In the lab, ThC (Fm-3m) shows a formation enthalpy of -125 kJ/mol (NaCl type).
Q: What does r2SCAN0 give for NaCl-type ThC?
A: The ΔEf is -0.49 eV/atom.

Measurements on TiBr4 (Pa-3) find a formation enthalpy of -616.7 kJ/mol (298 K).
Task: estimate the PBE result for cubic TiBr4 (#205).
Answer: ΔEf -1.24 eV/atom

Experiment gives MnWO4 (P2/c) a formation enthalpy of -1305 kJ/mol, or -2.255 eV/atom (powder, 298.15 K).
Q: What does MS2 give for huebnerite MnWO4?
A: The ΔEf is -2.06 eV/atom.

When P4O10 (R3c) is measured, the formation enthalpy is -2984 kJ/mol (hexagonal, 298 K).
Task: estimate the r2SCAN+D3 result for H-form P4O10.
Answer: ΔEf -2.08 eV/atom

Q: What does HSE06 give for hexagonal Zn2Mo3O8 (#186)?
A: The ΔEf is -1.84 eV/atom.

Task: estimate the revPBE result for Cr2GeC MAX phase (#194).
Answer: ΔEf -0.06 eV/atom

As measured, Tl2S (R-3) has a formation enthalpy of -22.7 kcal/mol, or -0.328 eV/atom (298 K).
Q: What does B3LYP give for Tl2S (R3)?
A: The ΔEf is -0.50 eV/atom.

As measured, Be4B (P4/nmm) has a formation enthalpy of -18.8 kcal/mol (298 K).
Q: What does BEEF-vdW give for tetragonal Be4B (#129)?
A: The ΔEf is -0.01 eV/atom.

Experimentally, SrO2 (I4/mmm) has a formation enthalpy of -153.6 kcal/mol (298 K).
Q: What does PBE give for SrO2 (I4/mmm)?
A: The ΔEf is -1.87 eV/atom.

Task: estimate the r2SCAN+rVV10, corrected for spin-orbit coupling result for corundum-type Mg4Ta2O9 (P-3c1).
Answer: ΔEf -3.14 eV/atom

Task: estimate the r2SCAN, corrected for spin-orbit coupling result for monoclinic Na2CdSnS4 (#5).
Answer: ΔEf -0.95 eV/atom

Q: What does r2SCAN+D4 give for hexagonal Cs3As (#185)?
A: The ΔEf is -0.41 eV/atom.

Q: What does vdW-DF-cx give for La10OSe14 (I41/acd)?
A: The ΔEf is -2.20 eV/atom.

Q: What does r2SCAN give for brownmillerite Sr2Co2O5 (#46)?
A: The ΔEf is -2.11 eV/atom.

In experiments on K2Se (Fm-3m), the formation enthalpy is -375 kJ/mol (cubic).
Task: estimate the vdW-DF-cx result for antifluorite K2Se.
Answer: ΔEf -1.12 eV/atom

Q: What does revPBE give for Laves phase RbBi2?
A: The ΔEf is -0.27 eV/atom.